1. VAsO5 [No. 2]: vdW-DF2 volume per atom 15.8 Å^3/atom [experimental value: VAsO5 (P21/c): volume = 11.92 Å³/atom (298 K, diffraction)]